{"formula": "monoclinic ordered Ga1.5Al1.5Sb1.5As0.5Bi", "sg": "Cm, No. 8", "case": "at 4.5 GPa", "xc": "LDA", "remark": "doubtful", "CBM effective mass [mₑ]": 0.16}
{"formula": "Heusler TiFe2Sn", "sg": "Fm-3m", "xc": "vdW-DF-cx", "N(E) within ~0.2 eV of EF [states/eV per atom]": 0.273, "Fermi-surface average of vF [10⁵ m/s]": 1.512}
{"formula": "hexagonal ordered W0.5Mo0.5Se2", "sg": "P-6m2, No. 187", "xc": "rev-vdW-DF2", "harmonic mean of the directional hole effective masses [mₑ]": 0.944}
{"formula": "wurtzite ZnTe", "case": "+0.8% biaxial strain in the (0001) plane", "xc": "GGA-PBE", "remark": "without LO-TO splitting", "top zone-centre optical mode [cm-1]": 168, "lab value": "unstrained ZnTe (F-43m): highest zone-centre phonon 176.8 cm⁻¹ (inelastic neutron scattering at room temperature)"}
{"formula": "Cl3 Cr1", "case": "2D sheet, +3% biaxial strain in its plane", "xc": "GGA-PBE", "remark": "without LO-TO splitting", "top zone-centre optical mode [cm-1]": 369}
{"formula": "trigonal As1 Cd1 Mg2 P1", "sg": "P3m1, No. 156", "xc": "PET-OMAD-S (machine-learned potential)", "lowest Γ-point phonon frequency excluding acoustic modes (imaginary reported as negative) [cm-1]": 107.1}
{"formula": "MnS", "sg": "Fm-3m", "xc": "GGA-PBEsol", "remark": "not the ground state; without LO-TO splitting", "top zone-centre optical mode [cm-1]": 260, "lab value": "MnS (rock salt, Fm-3m): highest zone-centre phonon 185 cm⁻¹ (infrared reflectance)"}
{"formula": "tetragonal Al2 Cu1 Ir1", "sg": "P4/mmm, No. 123", "case": "-3% biaxial strain in the (100) plane, other dimensions held", "xc": "PET-OMat-S (machine-learned potential)", "remark": "without LO-TO splitting", "top zone-centre optical mode [cm-1]": 412}
{"formula": "monoclinic Al5 Ga1 N3 P3", "sg": "Cm, No. 8", "case": "+1% biaxial strain in the (001) plane", "xc": "GGA-PBEsol", "remark": "doubtful", "harmonic mean of the directional hole effective masses [mₑ]": 0.423}
{"formula": "ScBiFe2O6", "sg": "R3", "xc": "GGA-PBEsol", "N(E) within ~0.2 eV of EF [states/eV per atom]": 0.508, "spin polarization ratio near the Fermi energy [%]": -99.70, "maximum local spin moment [μB]": 3.561}
{"formula": "D019 V3Sn", "case": "at 4 GPa", "xc": "r²SCAN", "ΔV/V0 [%]": -2.477}
{"formula": "orthorhombic Ag5 Cl2 P1 S4", "sg": "Amm2, No. 38", "case": "+1% uniaxial strain along [001]", "xc": "GGA-PBEsol", "calculated smallest valence-to-conduction band gap at the same k-point [eV]": 1.574}
{"formula": "orthorhombic Ba2SiO4", "sg": "Pnma", "case": "-0.75% biaxial strain in the (010) plane", "xc": "PET-OMAD-S (machine-learned potential)", "atomic volume [Å³ per atom]": 16, "lab value": "unstrained Ba2SiO4 (Pnma): volume 15.84 Å³/atom (diffraction)"}
{"formula": "TaN", "sg": "I41md", "xc": "PET-MAD-S 1.6+D3(BJ) (machine-learned potential)", "atomic volume [Å³ per atom]": 11, "lab value": "TaN (P6/mmm): volume 11.28 Å³/atom (diffraction)"}
{"formula": "trigonal Co1 Ge1 Ni1", "sg": "P3m1, No. 156", "xc": "r²SCAN", "N(E) within ~0.2 eV of EF [states/eV per atom]": 0.516, "spin polarization ratio near the Fermi energy [%]": -14.38, "maximum local spin moment [μB]": 1.214}
{"formula": "cubic In1 Mg1", "sg": "Pm-3m, No. 221", "xc": "r²SCAN", "atomic volume [Å³ per atom]": 23, "lab value": "In1 Mg1 (P4/mmm): volume 23.03 Å³/atom (diffraction)"}